| formula | symmetry | case | measured | theory | result |
|---|---|---|---|---|---|
| MnFe2O4 | #82 | - | MnFe2O4 (Fd-3m): saturation magnetisation = 0.515 T (298 K); MnFe2O4 (spinel, Fd-3m): ordered moment = 4.6 μB (for Mn, 4.2 K, tetrahedral A site, neutron diffraction) | r2SCAN+U | largest atom-resolved magnetic moment 4.05 μ_B; magnetisation μ_0M 0.60 T; FM stabilisation energy against the most favourable competing order -279 meV per magnetic atom |
| YFe3Pt2 | P6/mmm | - | - | PBE | E_f -0.4 eV/atom |
| CsRhSn4 | I4/mcm | - | - | r2SCAN | D_calc 6.09 g/cm³; atomization energy per atom 3.50 eV/atom; N(E_F) 0.19 per eV per atom |
| Na3UCl7 | #186 | - | - | r2SCAN+rVV10 | D_calc 3.39 g/cm³; formation energy with respect to competing phases 52 meV atom⁻¹; atomization energy per atom 3.81 eV/atom |
| TlPbCuO2 | P-1 | - | - | r2SCAN+rVV10 | D_calc 8.54 g/cm³; atomization energy per atom 3.87 eV/atom |
| LaYPS | #109 | - | - | r2SCAN | modulus of rigidity 53 GPa; E-modulus 133 GPa |
| HoAu3 | #221 | - | - | PBE | modulus of rigidity 14 GPa; E-modulus 40 GPa |
| FeCrO3(PO4) | #4 | element: Li | - | r2SCAN+U | mean binding energy of lithium in the interstices 3.67 eV/atom; average lithium insertion voltage 3.67 V; volume increase of the Li-filled structure relative to the unfilled host -5.9 %; lithium uptake in atoms per formula unit 1; energy above competing phases after full Li insertion 63 meV atom⁻¹ |
| Mn4Co7Si6 | Im-3m | - | - | r2SCAN | calculated band gap 0.0 eV |
| Y2Cr3O12 | #5 | - | - | r2SCAN+U | volume per atom 17 Å3/atom |
| NaTlO | #186 | - | - | r2SCAN | E_f -1.1 eV/atom |
| YNi2Si2 | #139 | - | - | PBE | bulk modulus 137 GPa |
| YAlO3 | P63cm | - | - | r2SCAN | calculated minimum direct band gap 4.70 eV |
| LiSc5S8 | #2 | - | - | HSE06 | calculated band gap 2.2 eV |
| RbKAu5 | #166 | - | - | r2SCAN | E_f -0.3 eV/atom |
| CuReO4 | #82 | - | - | PBEsol | net spin moment 0.0 μ_B/atom |
| LiV4O8 | #119 | - | - | r2SCAN | volume per atom 11 Å3/atom |
| Hg3S2F2 | #199 | - | density = 8.68 g/cm³ (cubic, calculated from lattice parameter, X-ray density) | HSE06+D3 | calculated minimum direct band gap 3.39 eV; D_calc 8.81 g/cm³; formation energy with respect to competing phases -54 meV atom⁻¹ |
| VSbO4 | #109 | - | - | r2SCAN+U | largest atom-resolved magnetic moment 1.53 μ_B; magnetisation μ_0M 0.35 T; FM stabilisation energy against the most favourable competing order 2.3 meV per magnetic atom |
| Cs4AuSbCl10 | #123 | - | - | HSE06 with spin-orbit coupling | calculated band gap 0.5 eV |
| TmMgAg2Al2 | #20 | - | - | r2SCAN | volume per atom 19 Å3/atom |
| AlPO4 | #63 | - | AlPO4 (P3121): volume = 12.89 Å³/atom (diffraction) | r2SCAN+rVV10 | volume per atom 10 Å3/atom |
| LiWOs2 | #225 | - | - | r2SCAN | modulus of rigidity 105 GPa; E-modulus 279 GPa |
| CsCuF3 | #60 | - | - | r2SCAN | D_calc 4.61 g/cm³; formation energy with respect to competing phases 17 meV atom⁻¹; atomization energy per atom 3.78 eV/atom |